Calculated properties

Calculations on a two-dimensional (2D) nanosheet of BiClNb (P3m1, no. 156) (layer count 3) with PBEsol yield a calculated bandgap energy of 0.0 eV. Calculations on a (100) slab of ordered Ba0.5Sr0.5F2 (Pmn21, no. 31) (t_film = 6.0 Å) with PBE yield a calculated bandgap energy of 5.9 eV. Calculations on the (110) surface of zinc-blende AlAs (F-43m) (10.1 Å film) with HSE06+D3(BJ) yield a calculated bandgap energy of 1.5 eV. As measured, bulk AlAs (zinc blende, F-43m) has a band gap of 2.2 eV (300 K). With r²SCAN, we obtain for rhombohedral CrCl3 (R-3) a calculated bandgap energy of 2.4 eV. As measured, CrCl3 (R-3) has an optical gap of 1.76 eV (single crystal, low-temperature absorbance). With WC, we obtain for a thin (110)-oriented layer of SeZn (~12 Å thick) a calculated bandgap energy of 1.6 eV. With PBE, we obtain for MgNb2O9Pb3 (P-3m1, no. 164) a calculated bandgap energy of 2.6 eV. In the lab, MgNb2O9Pb3 (alloy, Pm-3m) shows a band gap of 3.41 eV (spectroscopic ellipsometry). Calculations on a sheet of In2TeSe with PBE yield a calculated bandgap energy of 1.4 eV. Calculations on a two-dimensional (2D) nanosheet of GaS (R3m, no. 160) (layer count 3) with HSE06@PBE yield a calculated bandgap energy of 2.6 eV. As measured, GaS (3-layer polytype, R3m) has a band gap of 2.53 eV (nanostructure, optical). With WC, we obtain for a (010) slab of Ge2N4Si (P21/m, no. 11) (t_film = 4.5 Å) a calculated bandgap energy of 0.5 eV. Calculations on the (10-11) surface of CoAl (R-3m) (9.3 Å film) with PBE yield a calculated bandgap energy of 0.0 eV. Experiment gives bulk CoAl (Pm-3m) a band gap of 0 eV (metallic, no gap). Calculations on the (001) surface of GeSnO4 (P21/c) (10.3 Å film) with HSE06@PBE yield a calculated bandgap energy of 2.7 eV. With LDA, we obtain for a (111) slab of Ni (t_film = 5.9 Å) a calculated bandgap energy of 0.0 eV. Measurements on bulk Ni (Fm-3m) find a band gap of 0 eV (a metal, no gap). With vdW-DF-cx, we obtain for a (100) slab of tetragonal O3W (P4/ncc, no. 130) (t_film = 5.2 Å) a calculated bandgap energy of 2.8 eV. Experiment gives bulk O3W (monoclinic, P21/c) a band gap of 2.8 eV. Calculations on Ba4FeO12Ta2Ti (I4/mmm, no. 139) with HSE06 yield a calculated bandgap energy of 0.0 eV. With HSE06@PBE, we obtain for a sheet of YBiTe3 (R3m) (1 layer) a calculated bandgap energy of 1.8 eV. Calculations on a (11-20) slab of rhombohedral GeTe (t_film = 10.4 Å) with HSE06 yield a calculated bandgap energy of 0.8 eV. Measurements on bulk GeTe (R3m) find an optical gap of 0.5 eV. With PBE, we obtain for AlAs3GaIn4P3 (Cm, no. 8) (remark: doubtful: the gap is so narrow that the bands may be crossed or inverted) a calculated bandgap energy of 0.1 eV. Calculations on BiBr3 (P-31m, no. 162) with HSE03 yield a calculated bandgap energy of 3.1 eV. Calculations on a (0001) slab of CIn (P63/mmc, no. 194) (t_film = 5.0 Å) with WC yield a calculated bandgap energy of 0.0 eV. With r²SCAN, we obtain for the (110) surface of zinc-blende InSb (F-43m) (9.4 Å film) a calculated bandgap energy of 1.0 eV. When bulk InSb (ZnS type, F-43m) is measured, the band gap is 0.17 eV (298 K). With WC, we obtain for a (100) slab of Al4OsRu (C2/m, no. 12) (t_film = 12.5 Å) a calculated bandgap energy of 0.0 eV. With HSE06@PBE, we obtain for a two-dimensional (2D) nanosheet of ordered In0.5Ga0.5Se (R3m, no. 160) (1 monolayer) a calculated bandgap energy of 2.3 eV. Calculations on berlinite-type GaO4P with PBEsol yield a calculated bandgap energy of 4.6 eV. When it is measured, the band gap is 7.1 eV. With HSE06, we obtain for a thin (010)-oriented layer of InN3ScY (roughly 7 angstroms thick, using the ordered phase's crystallographic axes, outermost yttrium atoms replaced by gallium) a calculated bandgap energy of 1.2 eV.